We ran an independent-particle absorption spectrum with spin-orbit coupling (r2SCAN, with HSE06's shift) on LiCu4B10C10N10I5 (P1, No. 1) (gap: HSE06, wavelength: 589, thickness: 500) and found that its theoretical blueshift of the optical absorption onset from the electronic band gap, spin–orbit effects included is 0.00 eV, its refractive index at 589 nm including spin-orbit coupling is 2.01 and its birefringence at 589 nm with SOC is 0.048. We ran DFT (PBEsol) on the (10-12) BaHg5 surface (P6/mmm, No. 191) and found that its E_vac − EF is 3.35 eV. We ran DD-RSH-CAM on MgAl2SiF12 (R-3, No. 148) and found that its theoretical electronic band gap is 14.23 eV. We ran hybrid DFT (HSE06) on lead zirconate titanate 50/50 (I4mm, No. 107) and found that its theoretical direct gap Eg^dir is 3.95 eV, its crystal density is 7.93 g/cm³ and its formation energy ΔEcp relative to the most competing phases is 41 meV per atom. We ran DFT (r2SCAN) on the (10-11) TaNbC2 surface (P6_3/mmc, No. 194) and found that its E_surf is 2.67 J/m^2. When RaHfO3 (Pm-3m) is calculated with hybrid DFT (HSE06), the theoretical electronic band gap is 5.21 eV. We ran hybrid DFT (HSE06) on perovskite YGaO3 (Pnma) and found that its theoretical electronic band gap is 5.82 eV. When Ca2AlTaN4 (I-4) is calculated with hybrid DFT (HSE06), the static dielectric constant is 12.5. When Rb5Li8Mg6H8F17 (Amm2, No. 38) is calculated with hybrid DFT (HSE06), the theoretical direct gap Eg^dir is 6.84 eV and the bandgap calculated with spin–orbit coupling (SOC) is 6.84 eV. We ran DFT (PBEsol) on Zr2B2N (R-3m) and found that its net magnetization is 0.00 μ_B/atom. We ran r2SCAN+rVV10 on Sb2SeS2 (R3m, No. 160) and found that its formation energy per atom is -0.26 eV atom⁻¹. When the (210) olivine-type lithium tetrabromozincate surface is calculated with r2SCAN+rVV10, the ionization potential is 7.33 eV. We ran linear response in r2SCAN on Cu6GeAs (Fm-3m, No. 225) and found that its λ is 0.40. When CsKPdC2 (P4_12_12, No. 92) is calculated with hybrid DFT (HSE06), the theoretical direct gap Eg^dir is 2.44 eV. When Hf2O (P-31m, No. 162) is calculated with DFT (r2SCAN), the ρph(300 K) along the best-conducting direction (r2SCAN) is 21.67 μΩ-cm, the r2SCAN electrical resistivity anisotropy ratio (max/min) is 2.36, the phonon-limited resistivity at 77 K from the Ziman formula (r2SCAN) is 5.55 μΩ-cm, the r2SCAN phonon-limited TCR at 300 K is 0.372 % per K, the Drude relaxation time at 300 K (r2SCAN) is 19.9 fs and the plasma energy ħω_p (r2SCAN) is 2.65 eV. When LaCd2ZnP3 (Cmcm, No. 63) is calculated with r2SCAN+rVV10, the atomic volume is 22.8 Å³ per atom. We ran DFT-LDA on SrGaSn (P63mc) and found that its formation energy per atom is -0.59 eV atom⁻¹. When Cs2NaIrF6 (Fm-3m, No. 225) is calculated with r2SCAN, Reuss's bound at 300 K, the bulk modulus in the Reuss approximation at T = 300 K from the r2SCAN meta-GGA is 37.7 GPa. We ran r2SCAN+rVV10 on BaLa2Cu2ZnSb4 (I-42d, No. 122) and found that its crystal density is 7.18 g/cm³ and its crystal binding energy relative to isolated atoms is 4.03 eV atom⁻¹. We ran DFT (r2SCAN) on Pa2CBi (R-3m, No. 166) and found that its net magnetization is 0.00 μ_B/atom. We ran DFT (r2SCAN) on neodymium(III) nitride (P6_3/mmc, No. 194) and found that its crystal density is 6.60 g/cm³. When NdN (Fm-3m) is measured, the density is 7.69 g/cm³. We ran DFT (r2SCAN) on PtSnO4 (P2/m) (no spin) and found that its modulus of elasticity in shear is 91.9 GPa and its Young's modulus of elasticity is 241 GPa. We ran hybrid DFT (HSE06) on Sn2IrO6 (P4_2/mnm, No. 136) and found that its theoretical electronic band gap is 1.67 eV. When InTe (P63/mmc) is calculated with DFT (r2SCAN), the atomic volume is 37.6 Å³ per atom. Measurements on InTe (Fm-3m) find a volume of 29.22 Å³/atom (diffraction).